compound  symmetry  case  theory  lattice constant a [Å]  density [g/cm³]  mean distance to the nearest neighbour [Å]  experiment
L12 TaIr3  Pm-3m  at 2 GPa  DFT (r2SCAN)  3.891  21.36  2.751  TaIr3 (Pm-3m) at ambient pressure: a = 3.889 Å (diffraction), density = 20.6 g/cm³ (approximate)